Task: estimate the MACE-MPA-0 (machine-learned potential) result for Mg5STe4 (#160).
Answer: cell volume per atom 32.0 A^3/atom

Q: What does optB88-vdW give for Bi2Sb2S3Te3 (#166) (remark: doubtful: it includes the strain energy of another functional's geometry)?
A: The formation energy from the elements is -0.30 eV/atom.

Task: estimate the PBEsol0 result for InCdPS (#160) (+2.4% uniaxial deformation along [0001]).
Answer: calculated bandgap energy 1.93 eV

Q: What does r²SCAN give for Hf3TiPd2 (P4mm) (-1.6% biaxial strain in the (001) plane)?
A: The lattice parameter a is 3.171 Å, the lattice parameter c is 10.95 Å, the density is 12.00 g/cm³, the mean nearest-neighbor separation is 2.829 Å, the shortest center-to-vertex distance in the Hf coordination polyhedron is 2.866 Å and the maximum first-shell bond length around hafnium is 3.610 Å.

Q: What does N12 give for AlCaSi (#129) (remark: without LO-TO splitting)?
A: The maximum zone-center phonon frequency (no LO-TO splitting) is 361 1/cm.

Task: estimate the r²SCAN result for Nb2Co3Ni3 (C222).
Answer: electronic density of states near the Fermi level (within about 0.4 eV) 0.656 states/eV per atom, spin polarization around the Fermi energy -37.96 %, highest zone-center phonon frequency of the computed cell 263.9 1/cm, maximum local spin moment 1.502 Bohr magnetons and mixing enthalpy with respect to I4/mmm NbCo3 and I4/mmm NbNi3 0.033 meV/atom

Task: estimate the PET-OMat-S (machine-learned potential) result for TaNb2CN2 (Cm).
Answer: cell volume per atom 11.2 A^3/atom

Q: What does r²SCAN give for Mg2Pt2La (#123)?
A: The ρ × λ parallel to the c axis is 18.86 10⁻¹⁶ Ω m².

Q: What does GGA-PBEsol give for Tl2BaAs2 (#166)?
A: The lowest optical phonon frequency at Γ (imaginary shown as negative) is 35.37 1/cm.

Task: estimate the r²SCAN result for Rb2AuCuTe2 (C2/m).
Answer: formation energy from the elements -0.75 eV/atom

Q: What does PET-OMat-S (machine-learned potential) give for AlB3N4 (P-4m2)?
A: The average lattice thermal conductivity at 300 K is 196.8 W/mK, the lattice thermal conductivity κ⊥ (normal to c) at 300 K is 230.4 W/mK, the lattice thermal conductivity κL along c at 300 K is 129.6 W/mK and the orientation-averaged phonon thermal conductivity at 300 K for isotopically pure material is 219.7 W/mK.

Task: estimate the GW (G₀W₀@PBE) result for CdP2 (Pna21) (-1.5% uniaxial strain along [010]).
Answer: calculated bandgap energy 1.98 eV
As measured, unstrained CdP2 (phase not stated) has a band gap of 2.02 eV.

Task: estimate the rVV10 result for PbS2 (#166).
Answer: cell volume per atom 24.4 A^3/atom

Task: estimate the GGA-PBEsol result for GaAl4BP6 (Cm).
Answer: cell volume per atom 18.8 A^3/atom

Q: What does r²SCAN give for CdPb4S3Se2 (#107)?
A: The conduction-band effective mass is 0.21 m_e.

Q: What does GGA-PBEsol give for BiAcRb2S4 (#10) (under an applied pressure of 2 GPa)?
A: The lowest optical phonon frequency at Γ (imaginary shown as negative) is 39.76 1/cm, the average ε∞ is 5.931 and the long-wavelength refractive index n∞ averaged over polarisation directions is 2.435.

Q: What does r²SCAN+D3(BJ) give for Ti3C2As (#194)?
A: The cell volume per atom is 12.0 A^3/atom.

Q: What does r²SCAN give for PbZn3S2Te2 (R3m) (on the lattice of CdZn3S2Te2) (remark: without LO-TO splitting)?
A: The maximum zone-center phonon frequency (no LO-TO splitting) is 333 1/cm.

Q: What does GGA-PBEsol give for Al2SrH2 (#164)?
A: The elastic stiffness coefficient c33 is 46.29 GPa, the elastic stiffness coefficient c44 is 44.78 GPa, the Poisson's ratio from the Hill-averaged bulk and shear moduli is 0.155, the longitudinal wave speed cL in a polycrystal is 5.718 km s⁻¹, the shear sound speed (polycrystalline) is 3.654 km s⁻¹ and the θD^el is 474.3 K.

Task: estimate the HSE result for Zn2Be2TeS3 (#8).
Answer: formation energy from the elements -0.88 eV/atom

Q: What does r²SCAN give for A-type Y2O3 (P-3m1) (+1.5% uniaxial strain along [1-100]) (remark: without LO-TO splitting)?
A: The maximum zone-center phonon frequency (no LO-TO splitting) is 507 1/cm.
In the lab, unstrained Y2O3 (Ia-3) shows a highest zone-centre phonon of 592 cm⁻¹ (powder, Raman).

Q: What does GGA-PBEsol give for IrNbTaHf (#216)?
A: The cell volume per atom is 16.9 A^3/atom.

Task: estimate the PBEsol+SOC result for GaInMn6C2 (#225) (-2% uniaxial deformation along [001]).
Answer: calculated bandgap energy 0.00 eV

Task: estimate the HSE result for TaScO4 (#12).
Answer: lowest optical phonon frequency at Γ (imaginary shown as negative) 73.10 1/cm